Simulation summary

Formula & Space group & Method & Result & measured \\
\hline
FeB-type YNi & - & BLYP & lattice constant a 7.180 Å; lattice constant b 4.236 Å; lattice constant c 5.513 Å & a = 7.12 Å (single crystal, single-crystal rotation and Weissenberg X-ray photographs, on the paper's own axes) \\
silicon pyrophosphate & Pa-3 & HSEsol & theoretical least direct gap 8.07 eV & - \\